DFT results

formula; symmetry; system; functional; remark; result; measured
tetragonal MnCu2Ag2ZnAl2; P4mm; periodic 1/1 multilayer; MS0; doubtful: it includes the strain energy of another functional's geometry; ΔE_f -0.2 eV per atom; -
tetragonal MgCdY6Al4; P4/mmm; periodic 2/2 multilayer; r2SCAN; doubtful: differences from other cells or methods may come from unequal k-meshes, smearings or other settings; "unit-cell edge length a 3.625 Å; c-axis lattice parameter 44.70 Å; average distance from Mg to its 14 nearest neighbors 3.439 Å; average distance from Cd to its 14 nearest neighbors 3.413 Å"; -
Ni3Li; Pm-3m; -; r2SCAN; -; "electronic density of states near the Fermi level (within about 0.4 eV) 0.880 states/eV per atom; spin polarisation in the vicinity of the Fermi level -59.68 %; largest atomic spin magnetic moment 0.575 μ_B"; -
FeCoPt2Ni2; P-6m2; 1 + 1 superlattice; PBEsol; doubtful; "E_MCA (positive: easy axis, negative: easy plane) -2.253 meV atom⁻¹; K_MCA (> 0 for an easy axis) -29.27 MJ/m³"; -
Al2B2N3Sb; R3m; -; r2SCAN+rVV10; -; volume 11 Å^3/atom; -
A15 V3Ni; -; -; RPA@PBEsol; doubtful: it includes the strain energy of another functional's geometry; ΔE_f -0.1 eV per atom; -
CaCdO2; P4/mmm; 3 + 3 superlattice; MS0; -; computed energy gap 1.1 eV; Cd0.5Ca0.5O (alloy, Fm-3m): optical gap = 2.83 eV
monoclinic MoCoNi3; Cm; -; PBEsol; -; net spin moment 0.2 μ_B/atom; -
rock-salt PbSe; Fm-3m; -; r2SCAN; -; "G_H 29.52 GPa; E_Hill 74.42 GPa; elastic modulus C11 128.3 GPa; elastic modulus C12 13.44 GPa; elastic modulus C44 18.26 GPa; ν_H 0.260"; shear modulus = 25.3 GPa (300 K, ultrasonic pulse-echo), Young's modulus = 65.2 GPa (rock salt, ultrasonic sound velocity), C11 = 124 GPa (cubic), C12 = 19.3 GPa (rock salt, 298 K), C44 = 15.53 GPa (cubic, single crystal, 298 K), Poisson's ratio = 0.28
tetragonal Ca2LaGeN; P4/mmm; -; PBEsol; -; ΔE_f -1.0 eV per atom; -
BaAu2AlGa; Pmm2; 1 + 1 superlattice; PBEsol; doubtful; k at 589 nm 4.163; -
hexagonal Pd4TeS; P-6m2; periodic 1/1 multilayer; r2SCAN; -; volume 18 Å^3/atom; -
Zr2TeSe; Pmc21; -; HSE06; -; volume 22 Å^3/atom; -
orthorhombic HfZrTiAlN; Pmma; periodic 2/2 multilayer; HSE06; -; electronic density of states near the Fermi level (within about 0.4 eV) 0.390 states/eV per atom; -
tetragonal TaZrInAl; P4mm; -; PBEsol; -; ΔE_f -0.2 eV per atom; -
rhombohedral Zn2Pt3; R-3m; -; SevenNet-0 (machine-learned potential); -; volume 15 Å^3/atom; -
D022 VNi3; I4/mmm; -; BEEF-vdW; -; computed energy gap 0.0 eV; -
tetragonal Ca2PtRhSi2; P-4m2; periodic 1/1 multilayer; r2SCAN; -; volume 20 Å^3/atom; -
SrMgCoGa2; P4/mmm; -; SOGGA; -; volume 20 Å^3/atom; -
orthorhombic CoRhPt4; Cmme; periodic 2/2 multilayer; PBEsol; -; ΔE_f 0.0 eV per atom; -
tetragonal aluminium telluride; I41md; -; HSE06; -; median of the optical transition energies 5.634 eV; -
orthorhombic BaCaO4; Cmme; periodic 2/2 multilayer; MACE-MPA-0 (machine-learned potential); -; volume 15 Å^3/atom; -
orthorhombic RuWO4; Cmmm; periodic 1/1 multilayer; r2SCAN; -; Debye temperature derived from elastic moduli 518.5 K; -
Co2CuPtNi2Si6; Pm; 1 + 1 superlattice; r2SCAN; -; "average distance from Pt to its 10 nearest neighbors 2.591 Å; average distance from Cu to its 10 nearest neighbors 2.568 Å"; -